## Si3C2Ge (space group I-4m2), (100) surface, 9.8 Å film
PBEsol+D3(BJ) results
work function: 4.48 eV

## In2AlGaZn2O8 (space group #160)
MACE-MPA-0+D3(BJ) (machine-learned potential) results
formation energy: -2.04 eV per atom

## SbAsP2 (space group P1), sheet, 1 layer
PBE+D3(BJ) results
cleavage energy: 0.68 J/m²

## (10-10) tantalum nitride surface (space group #194), film 10.1 angstroms in thickness
DFT-PBE results
mean distance to the nearest neighbour: 2.174 Å
distance between the film's outermost nuclei: 8.956 Å
shortest distance between two atoms: 2.136 Å

## MgZnGe2O6 (space group #15)
DFT (LDA) results
remark: doubtful: it includes the strain energy of another functional's geometry
energy of mixing from MgGeO3 and ZnGeO3 in the C2/c structure: -0.499 meV/atom

## FeB-type hafnium monosilicide
DFT-PBE results
lattice constant a: 6.910 Å
lattice constant b: 3.799 Å
lattice constant c: 5.253 Å
density: 9.951 g/cm³
mean distance to the nearest neighbour: 2.595 Å
shortest distance between two atoms: 2.477 Å
observed: a = 6.889, b = 3.772, c = 5.223 Å (diffraction, on the paper's own axes), density 10.28 g/cm³ (X-ray)

## RuNiSi (space group #6), neutral nickel-site vacancy (site 3 of 4), vs. pure elements, 24 atoms/cell
DFT-r2SCAN results
remark: doubtful: it includes the strain energy of another functional's geometry
formation energy: 1.19 eV

## Si2CGe (space group #115), aluminum substituting for silicon (next to 4 C), 6.25% Al doping
DFT-PBEsol results
density of states within about 0.4 eV of the Fermi level: 0.138 states/eV per atom

## TaVH (space group Fdd2), (010) surface, 4.5 Å film
DFT (LDA) results
work function: 4.41 eV

## Cd2Hg2SeTe3 (space group #8)
DFT-PBE results
formation energy: -0.32 eV per atom

## 1T-PtSSe, 2D sheet, 1 ML
DFT-r2SCAN results
remark: doubtful: it includes the strain energy of another functional's geometry
formation energy: -0.43 eV per atom

## tantalum hemicarbide, (10-10)-oriented film, roughly 8 Å in thickness, outermost Ta sites occupied by V
DFT-PBEsol results
density of states within about 0.2 eV of the Fermi level: 0.731 states/eV per atom
spin polarisation near the Fermi level: 14.13 %